alabandite (MnS) by PBE → E_f -0.42 eV atom⁻¹ [lab value: formation enthalpy -48.8 kcal/mol (green, I)]
tetragonal LaRh2Sn2 (P4/nmm) by r2SCAN → bulk modulus 119 GPa
calcite BLuO3 (R-3c) by PBE0 → V/N 11.4 Å³/atom [lab value: volume 11.31 Å³/atom (diffraction)]
cubic MnNY3 (Pm-3m) by r2SCAN → maximum on-site magnetic moment 4.78 Bohr magnetons, net magnetization 0.51 T, modulus of the electron spin polarization P(EF) 71 %, ferromagnetic stabilization energy relative to the lowest competing magnetic order 75.9 meV per magnetic atom